DFT results

Q: What does PBEsol+DMFT give for the Ni$_{Fe}$ defect in Co$_{5}$Fe (space group R32) (1 in 4)?
A: The highest long-lived on-site d-electron moment in the paramagnetic (PM) phase is 1.711 Bohr magnetons and the max. d-shell μ$_{inst}$ is 2.357 Bohr magnetons.

Q: What does MS-PBEl give for the Si$_{P}$ defect (next to 1 Al and 3 Ga) in Al$_{3}$Ga$_{2}$N$_{3}$P$_{2}$ (space group R3m) (1 in 8)?
A: The near-Fermi-level density of states (DOS, window half-width ≈ 0.4 eV) is 0.096 states/eV per atom.

Q: What does DFT-PBEsol give for neptunium at the uranium position (NpU) in UH2O4 (space group Cmce) (1 in 8) (remark: doubtful)?
A: The largest local magnetic moment (spin contribution) is 0.784 Bohr magnetons.

When undoped PbSnO3 (Fd-3m) is measured, the band gap is 2.8 eV (powder, UV-vis diffuse reflectance).
Task: estimate the DFT-PBEsol result for the Pb$_{Sn}$[0] defect (site 1 of 2) in lead metastannate (PbSnO$_{3}$) (space group C2/c) (40-atom cell).
Answer: theoretical max. energy gap near E$_{F}$ 1.298 eV and theoretical gap between the highest occupied and lowest unoccupied levels 1.298 eV

Q: What does DFT-HSE06 give for the Sn$_{V}$ defect in CV$_{2}$ (space group P$\bar{3}$m1) (1 in 18) (remark: doubtful: it includes the strain energy of another functional's geometry)?
A: The substitution energy E$_{sub}$ is 3.57 eV.

Task: estimate the HSE06+D3 result for a sheet of CuC2NH2Br (space group P-1) (2 layers).
Answer: geometric thickness (center to center of the outermost atoms) 9.938 angstrom and mean interlayer d-spacing 5.972 angstrom

Q: What does r2SCAN+rVV10 give for the Ni$_{Au}$ defect in InAuHf (space group P$\bar{6}$m2) (1 in 12) (remark: doubtful: the cells may differ in a second way, such as a distortion that only some of them made, so their differences needn't come from the stated change)?
A: The near-Fermi-level density of states (DOS, window half-width ≈ 0.4 eV) is 0.467 states/eV per atom.

Task: estimate the r2SCAN+rVV10 result for Ga$_{4}$Cr$_{2}$Sc(101) surface (space group I4/mmm) (3.9 Å film) (remark: doubtful: the cell's symmetry or starting geometry may have kept it from a lower structure).
Answer: magnetization M 0.15 μB per atom